Computed values

LaNO2Ti (No. 51)
functional: HSE06
computed band gap: 1.8 eV

Gd2O3 (No. 164), lattice fixed to that of Y2O3
functional: PBE0
computed band gap: 6.4 eV
measured: unstrained Gd2O3 (cubic, Ia-3): band gap = 5.4 eV

Mo2ScV (No. 10)
functional: revPBE
computed band gap: 0.0 eV

NbW2MoSe8 (Pmm2)
functional: r²SCAN+D3(BJ)
computed band gap: 0.0 eV

AsGa3P2 (No. 156), shear strain of +1.8% between the [1-100] and [0001] directions
functional: HSE06@PBE
computed band gap: 2.0 eV

Bi2Se4Sn (No. 67)
functional: PBEsol
computed band gap: 0.0 eV

AgBiS2 (No. 166)
functional: HSE06@PBE
computed band gap: 1.2 eV
measured: AgBiS2 (alloy, Fm-3m): band gap = 0.79 eV (photothermal deflection spectroscopy)

BiF2N2Sb, sheet
functional: PBE+D3(BJ)
computed band gap: 1.9 eV

OZn (No. 123)
functional: r2SCAN
remark: doubtful: the gap is so narrow that the bands may be crossed or inverted
computed band gap: 0.1 eV
measured: OZn (phase not stated): band gap = 3.2 eV (near room temperature)

FGe2N (No. 31)
functional: LDA
computed band gap: 0.4 eV

As3Ga2Tl (No. 119)
functional: PBE
computed band gap: 0.0 eV

Ba2HgMnS4 (No. 123), shear strain of +3% between the [100] and [001] directions
functional: PBE
computed band gap: 0.0 eV

Nb2O10TaV (No. 1)
functional: HSEsol
computed band gap: 2.9 eV

antifluorite Li2Te
functional: HSE06@PBE
computed band gap: 3.1 eV

VO2 (Pbca)
functional: PBEsol
computed band gap: 0.0 eV
measured: VO2 (monoclinic M1, P21/c): band gap = 0.7 eV (approximate, insulating phase below 68 C)

InSi (No. 225)
functional: PW91
computed band gap: 0.0 eV